At the GGA-PBE level, ZrTiGe2 (R-3m) (-1.6% uniaxial strain along [0001]) (remark: doubtful) shows a mean carrier speed at the Fermi energy of 3.985 10⁵ m/s.
At the GGA-PBE level, trigonal CsRbSnF6 (P3m1, #156) shows a formation energy of -2.7 eV per atom.
According to PET-OMat-S (machine-learned potential), hexagonal Au6BSi2 (P-62m, #189) has a wavenumber of the lowest-lying optical phonon at the Brillouin zone centre (negative if imaginary) of -35.96 cm⁻¹.
According to GGA-PBEsol, orthorhombic CdAl2O4 (Cmcm, #63) has a mean atomic volume of 10 Å³ per atom.
According to GGA-PBE, monoclinic Cd3Sc2SiO8 (Cm, #8) has a CBM effective mass of 0.26 m_0.
At the LDA level, rhombohedral GeCdZn4O6 (R3, #146) shows a mass density of 6.128 g cm⁻³, an average nearest-neighbor distance of 1.936 Å, an a of 5.559 Å, a c of 16.48 Å and a mean distance d_avg of the 4 nearest atoms from the Ge site of 2.127 Å.
At the GGA-PBE level, tetragonal HfZrO4 (P-4m2, #115) (+1% biaxial strain in the (001) plane) shows a mean atomic volume of 12 Å³ per atom.
According to Stillinger-Weber (force field), hexagonal CdS (P63mc, #186) (on the lattice of CdSe) has a G_Hill of 36.07 GPa, a Young's modulus (Voigt–Reuss–Hill average) of 85.23 GPa, an elastic tensor component C11 of 94.58 GPa, an elastic tensor component C12 of 21.64 GPa, an elastic tensor component C13 of 17.59 GPa and an elastic tensor component C33 of 98.62 GPa. Experiment gives unstrained CdS (P63mc) a Young's modulus of 45 GPa and a C33 of 93.97 GPa (quoted from Bolef et al.). Experiment gives unstrained CdS (greenockite, P63mc) a C11 of 88.4 GPa (single crystal). Experiment gives unstrained CdS (hexagonal, P63mc) a shear modulus of 15 GPa (293 K, polycrystal average from single-crystal data), a C12 of 54.6 GPa (single crystal, 298 K) and a C13 of 46.2 GPa (single crystal).
At the MACE-MPA-0 (machine-learned potential) level, trigonal VMoN2 (P3m1, #156) shows a mean atomic volume of 9 Å³ per atom.
At the GGA-PBEsol level, orthorhombic K2Sr3La2O7 (Immm, #71) (+1.2% uniaxial strain along [100]) shows a strain energy of 0.892 meV atom⁻¹ and an axial stress under uniaxial loading (tensile positive) of 1.418 GPa.
According to PET-MAD-S 1.6 (machine-learned potential), a two-dimensional crystal of Sn3PbO4 (+0.8% uniaxial strain in its plane, at right angles to a shortest lattice vector) has a strain energy of 0.544 meV atom⁻¹ and a uniaxial stress (tension positive) of 0.619 N/m.
At the GGA-PBEsol level, trigonal Ti2HfCN2 (P3m1, #156) (-1.5% biaxial strain in the (11-20) plane) shows a mean atomic volume of 10 Å³ per atom.
At the GFN1-xTB (tight binding) level, orthorhombic Al4P2AsSb (Pmm2, #25) (+1.5% uniaxial strain along [001]) shows a wavenumber of the lowest-lying optical phonon at the Brillouin zone centre (negative if imaginary) of 39.16 cm⁻¹.
According to PET-OMat-S (machine-learned potential), orthorhombic Hf3ZrN4 (Cmmm, #65) (+0.5% uniaxial strain along [001]) has a mean atomic volume of 12 Å³ per atom.
At the GGA-PBE level, NiAs-type MnSb (spins alternating (0001) planes) shows a density of states within about 0.4 eV of the Fermi energy of 0.948 states/eV per atom, a max. atomic spin moment ms of 2.997 Bohr magnetons and a total energy relative to the ferromagnetically initialized calculation of 108.4 meV per Mn atom. As measured, MnSb (NiAs type, P63/mmc) has an ordered moment of 3.3 μB (powder, for Mn, 293 K, magnetic form factor extrapolated to zero scattering vector, neutron diffraction).
According to GGA-PBEsol, monoclinic InGaO3 (Cm, #8) (-0.75% uniaxial strain along [010]) has an a of 12.57 Å, a lattice parameter b of 3.206 Å, a c of 6.025 Å, a mass density of 6.439 g cm⁻³, an average nearest-neighbor distance of 1.944 Å and a minimum first-shell distance around O of 1.853 Å.